Simulation summary

At the BEEF-vdW level, SrGeBr6 (Fm-3m, no. 225) shows a formation energy of -1.06 eV per atom.
At the DSH level, MgZnO2 (Cmmm) (at 4.5 GPa) shows a calculated smallest direct gap of 5.389 eV. Measurements on MgZnO2 (alloy, P63mc) find a band gap of 4.5 eV (film).
According to DFT-LDA, Pt4Ag3 (I4/mmm, no. 139) has a density of states within about 0.2 eV of the Fermi level of 1.012 states/eV per atom.
According to MACE-MPA-0 (machine-learned potential), cubic Laves phase NbCr2 (biaxially strained by +1.5% in the (001) plane, cell otherwise fixed) (remark: without LO-TO splitting) has a highest zone-center phonon frequency of 286 cm⁻¹.
According to optB88-vdW, MoCoAl5 (P4/mmm, no. 123) has a density of states within about 0.2 eV of the Fermi level of 0.668 states/eV per atom, a spin polarisation near the Fermi level of -7.43 % and a largest spin moment on one atom of 0.339 μB.
According to PET-MAD-S 1.6 (machine-learned potential), LiYSe2 (P4/mmm) has a formation energy of -1.89 eV per atom.
According to DFT-LDA, ordered Li0.5Na0.5NbO3 (Pmm2, no. 25) has a calculated band gap of 1.77 eV.
At the mTASK level, ordered Sc0.6In0.2Al0.2N (I4mm, no. 107) (remark: doubtful) shows a hole mass (harmonic mean over directions) of 0.384 m_e.